BEEF-vdW run on Ta6AlGe (space group Pm-3) finished: calculated energy band gap = 0.00 eV
r2SCAN meta-GGA run on NbVN2 (space group #44), -1.2% uniaxial strain along [001] finished: calculated energy band gap = 0.00 eV
DFT (PBEsol) run on Cu4Bi (space group #87) finished: calculated energy band gap = 0.00 eV
rVV10 run on LuHAt2 (space group #194) finished: calculated energy band gap = 2.32 eV
DFT (PBEsol) run on PbMg2S2Se (space group #36) finished: calculated energy band gap = 1.85 eV
LAK run on RuTe2 (ruthenium ditelluride) (space group #205) finished: calculated energy band gap = 0.59 eV [experiment: band gap = 0.39 eV (single crystal, optical absorption)]
SOGGA11 run on CaMo2O4 (space group #141) finished: calculated energy band gap = 0.00 eV
DFT (PBEsol) run on MoPt2 (space group I4/mmm), on the lattice of TaPt2 finished: calculated energy band gap = 0.00 eV
BLYP run on La2TaNb3Rh4 (space group #21) finished: calculated energy band gap = 0.00 eV
HSE12s+SOC run on orthorhombic platinum monogermanide, +0.75% biaxial strain in the (100) plane finished: calculated energy band gap = 0.00 eV [experiment: unstrained PtGe (B31, Pnma): band gap = 0 eV (a metal, no gap)]
HISS+SOC run on Ga2AlN2P (space group #44) finished: calculated energy band gap = 1.50 eV
AM05 run on ScInWO6 (space group #163) finished: calculated energy band gap = 2.54 eV